DFT results

We ran Stillinger-Weber (force field) on triclinic Hg2Cd2S2TeSe (P1, #1) and found that its G_Hill is 24.42 GPa, its Young's modulus E in the Hill approximation is 63.78 GPa, its maximum zone-centre vibrational frequency of the computational cell is 354.2 cm⁻¹, its energy per atom referenced to the R3m atomic arrangement is -11.00 meV/atom, its Poisson's ratio ν_H in the Hill approximation is 0.306 and its isotropic aggregate V_P is 3.608 km s⁻¹.
We ran WC on CsCuBr3 (I4/mmm) (remark: doubtful: it includes the strain energy of another functional's geometry) and found that its heat of formation is -1.06 eV/atom.
We ran DFT (PBEsol) on tetragonal ZrNbAg12Sb2 (I4/mmm, #139) (same cell size and shape as ZrNbPd12Sb2) and found that its average DOS within approximately ±0.4 eV of the Fermi level is 0.622 states/eV per atom, its G_Hill is 41.78 GPa, its Young's modulus E in the Hill approximation is 118.2 GPa, its elastic stiffness coefficient c11 is 251.2 GPa, its elastic stiffness coefficient c12 is 223.7 GPa and its elastic stiffness coefficient c13 is 213.2 GPa.
When In3Ga4SbAs6 (Cm) is calculated with r2SCAN meta-GGA (remark: doubtful: the gap is so narrow that the bands may be crossed or inverted), the calculated lowest direct bandgap is 0.025 eV.
When triclinic C6H2B2Cl2O4 (P-1, #2) (under 4 GPa) is calculated with rVV10, the calculated lowest direct bandgap is 3.295 eV.
When monoclinic Mg2Ge2BiSb3 (C2, #5) is calculated with AK13, the average electron effective mass is 0.09 m_e.
We ran HSE06 hybrid DFT on tetragonal Re3Ge (I4/mmm, #139) and found that its calculated E_g is 0.00 eV.
We ran HSE06@PBE on InGaN2 (P3m1) and found that its calculated lowest direct bandgap is 1.232 eV. In experiments on In0.5Ga0.5N (alloy, wurtzite, P63mc), the band gap is 1.75 eV (film, 295 K, optical absorption).
When orthorhombic copper germanium sulfide (Imm2, #44) is calculated with r2SCAN meta-GGA, the unit cell dimension a is 3.745 Å, the cell length b is 11.10 Å, the cell length c is 5.278 Å, the ρ is 4.478 g cm⁻³, the mean NN distance is 2.246 Å and the shortest bond length from Cu to its first coordination sphere is 2.272 Å. When Cu2GeS3 (tetragonal) is measured, the density is 4.45 g/cm³.
We ran MACE-MPA-0 (machine-learned potential) on CoNiGeSi (Pm) (-0.5% biaxial strain in the (001) plane) and found that its strain energy per atom is 0.488 meV/atom and its average in-plane stress (σ_xx + σ_yy)/2 (tensile > 0) is -1.237 GPa.
We ran r²SCAN+D3(BJ) on monoclinic C7H4NiO2S7 (C2/c, #15) (under 2 GPa) and found that its unit cell dimension a is 11.37 Å, its cell length b is 15.64 Å, its cell length c is 7.875 Å, its ρ is 2.377 g cm⁻³, its mean NN distance is 1.441 Å and its shortest bond length from H to its first coordination sphere is 1.086 Å.
We ran r²SCANh on trigonal MgGeZnSe3 (P3m1, #156) and found that its calculated lowest direct bandgap is 1.790 eV.
We ran r²SCAN+SOC on tetragonal Ba2RuMgN (P4/mmm, #123) and found that its average DOS within approximately ±0.2 eV of the Fermi level is 0.558 states/eV per atom.
We ran AM05 on tetragonal MgCdY6Al4 (P4/mmm, #123) and found that its average DOS within approximately ±0.4 eV of the Fermi level is 0.581 states/eV per atom.
When tetragonal Mn4FePtCo4 (P4mm, #99) is calculated with AM05, the net spin moment is 1.98 μB/atom.
We ran r²SCAN+rVV10 on trigonal W2TaSe4Te2 (P3m1, #156) and found that its atomic volume is 23.2 Å³/atom.
We ran HSE06 hybrid DFT on tetragonal magnesium indium selenide (P-42m, #111) and found that its calculated E_g is 2.06 eV.
We ran HSE12s on rhombohedral Pt2Cu3 (R-3m, #166) and found that its average DOS within approximately ±0.2 eV of the Fermi level is 0.320 states/eV per atom.
We ran r2SCAN meta-GGA on orthorhombic Al4GaNP4 (Imm2, #44) and found that its calculated E_g is 0.92 eV.
We ran DFT-LDA on 2H-tungsten telluride and found that its average electron effective mass is 0.37 m_e.
When bcc argon is calculated with HSE06+D3 (remark: doubtful: two programs disagree under rVV10), the mean NN distance is 3.818 Å, the unit cell dimension a is 4.408 Å and the shortest Ar–X distance (X any atom) is 3.818 Å.
When monoclinic Cu4LiAl (C2/m, #12) (ε_[001] = +2%, uniaxial) is calculated with HSE06 hybrid DFT, the average DOS within approximately ±0.2 eV of the Fermi level is 0.240 states/eV per atom.
We ran r2SCAN meta-GGA on orthorhombic ScMn2B6 (Immm, #71) (spin-restricted) and found that its average DOS within approximately ±0.4 eV of the Fermi level is 0.456 states/eV per atom and its ΔE vs. FM start is 134.8 meV per Mn atom.
When Nb2MoO8 (Cmm2) is calculated with GW (G₀W₀@r²SCAN), the calculated lowest direct bandgap is 3.114 eV.
We ran PET-OMat-S (machine-learned potential) on hexagonal Ti4AlSnC2 (P-6m2, #187) and found that its atomic volume is 14.5 Å³/atom.
We ran MACE-MPA-0 (machine-learned potential) on monoclinic Mg2CdHgSeTe3 (Pm, #6) and found that its heat of formation is -0.66 eV/atom.
We ran SevenNet-0+D3(BJ) (machine-learned potential) on triclinic NaLi3O4 (P-1, #2) (P-1-ordered, unlike-pair fraction 56%) and found that its bulk modulus K is 54 GPa.
We ran PET-OMat-S (machine-learned potential) on Co (Pm-3n) and found that its atomic volume is 11.0 Å³/atom. Experimentally, Co (Fm-3m) has a volume of 11.13 Å³/atom (diffraction).
When trigonal ZrTi2Pt3Si3 (P3m1, #156) is calculated with HLE16, the average electron effective mass is 0.46 m_e.
When monoclinic SbNSe (P21/c, #14) ((001) in-plane biaxial strain of +2%) is calculated with r²SCAN+D3(BJ), the hole effective mass (harmonic mean over directions) is 0.326 m_e.
When tetragonal Cs2SF2Br4 (I4/mmm, #139) is calculated with PET-MAD-S 1.6 (machine-learned potential), the atomic volume is 32.0 Å³/atom.
We ran MACE-MPA-0 (machine-learned potential) on tetragonal BaPbHfNbO6 (P42/mmc, #131) and found that its heat of formation is -2.79 eV/atom.